tetragonal HfSn3Se8 (space group I-42m, #121), under biaxial strain of -1.5% in the (001) plane by PBEsol → a 6.298 Å, unit-cell parameter c 14.90 Å, ρ 6.553 g/cm³, nearest-neighbor distance averaged over all atoms 2.619 Å, minimum distance from Se to its nearest neighbors 2.567 Å, first-shell Se bond distance (max.) 3.080 Å
tetragonal ordered Hf0.4Zr0.6O2 (space group I4/mmm, #139), (001) plane strained biaxially by -1.5%, remaining dimensions unchanged by PBE → nearest-neighbor distance averaged over all atoms 2.183 Å, minimum distance from Hf to its nearest neighbors 2.179 Å, first-shell Hf bond distance (max.) 2.179 Å
ScTaO4 (space group P-4m2), at 3 GPa by PET-OMat-S (machine-learned potential) → atomic volume 10.6 Å³ per atom
orthorhombic Hf2CoNi3Si4 (space group C222, #21), -2% uniaxial deformation along [100] by MACE-MPA-0 (machine-learned potential) → atomic volume 13.5 Å³ per atom
hexagonal GaBNP (space group P-6m2, #187) by HSE03 → calculated energy gap 0.59 eV
trigonal ordered GaSe0.75S0.25 (space group P3m1, #156) by PBE+D3(BJ) → a 3.726 Å, unit-cell parameter c 15.80 Å, ρ 4.788 g/cm³, nearest-neighbor distance averaged over all atoms 2.436 Å
K2NiF4-type Sr2ZrO4, uniaxial [001] strain of -2.4%, laterally clamped by PBEsol (remark: doubtful) → electron effective mass 0.51 m_e
monoclinic In4Ga2N3As3 (space group Cm, #8) by PET-MAD-S 1.6 (machine-learned potential) → bulk modulus 91 GPa
orthorhombic Y3GaO6 (space group Cmc2_1, #36) by PBEsol → atomic volume 13.0 Å³ per atom
antifluorite Mg2Sn, under 3 GPa by r²SCAN → atomic volume 24.3 Å³ per atom; vs expt.: Mg2Sn (Fm-3m) at ambient pressure: volume 25.73 Å³/atom (diffraction)
monoclinic CuCrHfSe4 (space group P2/m, #10), -1% uniaxial deformation along [001] by PBEsol → net spin moment 0.43 μB per atom
rhombohedral Sb2Te3 (space group R-3m, #166), under biaxial strain of +1% in the (0001) plane by PBEsol+D3 → E(ε) − E(0) 1.310 meV/atom, average in-plane normal stress (+ tensile, − compressive) 0.756 GPa